Simulation summary

| compound | symmetry | case | experimental value | theory | remark | calculated max. energy gap near EF [eV] | calculated gap between the highest occupied and lowest unoccupied levels [eV] |
|---|---|---|---|---|---|---|---|
| Ga2InP2As | No. 8 | neutral gallium antisite on the indium site, 30-atom cell | - | GGA-PBEsol | - | 0.680 | 0.680 |
| ZrSnS3Se | P3m1 | - | - | PBEsol0 | - | 2.098 | 2.098 |
| Ga4Al3As7 | No. 160 | silicon substituting for aluminum (site 2 of 3), 1 in 9 | - | r²SCAN | - | 1.199 | 0.000 |
| SnSiGeO6 | P1 | - | - | WC | - | 3.020 | 3.020 |
| Cd2PCl | No. 160 | - | - | PBE0 | - | 0.917 | 0.917 |
| Sc4In3N7 | No. 12 | neutral indium monovacancy (site 2 of 2), 42-atom cell | - | r²SCAN | doubtful: the moment doesn't fit the electron count, so bands are partly filled on this k-mesh | 0.694 | 0.000 |
| cesium nickel chloride (CsNiCl3) | No. 194 | copper substituting for nickel, 25% Cu | undoped CsNiCl3 (P63/mmc): optical gap = 3.51 eV (powder, diffuse reflectance) | LAK | - | 2.276 | 1.052 |
| Pb3Zr2TiO9 | No. 6 | phosphorus substituting for oxygen (site 8 of 9), 11.1% P | - | vdW-DF | - | 0.565 | 0.000 |